Simulation summary

MoO8TaV2 (space group Cmmm) was studied in DFT (PBE), where its lattice constant a equals 6.607 Å, its b-axis lattice constant equals 6.720 Å, its c-axis length equals 5.935 Å, its mass per unit volume equals 6.387 g/cc, its average nearest-neighbour interatomic distance equals 1.982 Å and its minimum first-shell distance around Mo equals 1.970 Å.
body-centered cubic Mo was studied in DFT (PBEsol), where its B0 equals 283 GPa. When Mo (Im-3m) is measured, the bulk modulus is 261 GPa (bcc).
Na2OsO4 (space group P-62m) (-2.4% biaxial strain in the (0001) plane) was studied in DFT (PBE), where its lattice constant a equals 9.463 Å, its c-axis length equals 3.224 Å, its mass per unit volume equals 5.981 g/cc, its average nearest-neighbour interatomic distance equals 2.032 Å, its minimum first-shell distance around Na equals 2.257 Å and its longest Na bond length in the first coordination shell equals 2.762 Å. In experiments on unstrained Na2OsO4 (hexagonal, P-62m), a = 9.613, c = 3.157 Å (powder, 300 K, synchrotron XRD).
Within DFT (PBEsol), Mg2Y (space group P6/mmm) is found to have a lowest q = 0 optical phonon frequency ν_opt (minus sign if imaginary) of 97.40 cm-1.
Within GW (G0W0@PBEsol), Cl2Pb (space group Fm-3m) ([110] axis strained uniaxially by +3%) is found to have a calculated smallest direct gap of 4.986 eV. When unstrained Cl2Pb (orthorhombic, Pnma) is measured, the band gap is 4.88 eV (298 K).
Within DFT (r2SCAN), CaHf2O6Sr (space group Cmmm) is found to have an electron effective mass m* of 0.53 mₑ.
rock-salt AlP (space group Fm-3m) was studied in DFT (r2SCAN), where its mass per unit volume equals 2.996 g/cc, its average nearest-neighbour interatomic distance equals 2.523 Å, its lattice constant a equals 5.046 Å and its shortest distance between aluminum and a neighbouring atom equals 2.523 Å. In the lab, AlP (cubic, F-43m) shows a density of 2.4 g/cm³ (300 K).
An isolated sheet of S2W (uniaxial strain εyy = +1%, y in-plane and ⊥ shortest lattice vector) was studied in DFT (PBE), where its ΔE vs. the undeformed cell equals 1.284 meV atom⁻¹ and its σ2D (uniaxial, tensile positive) equals 1.393 N/m.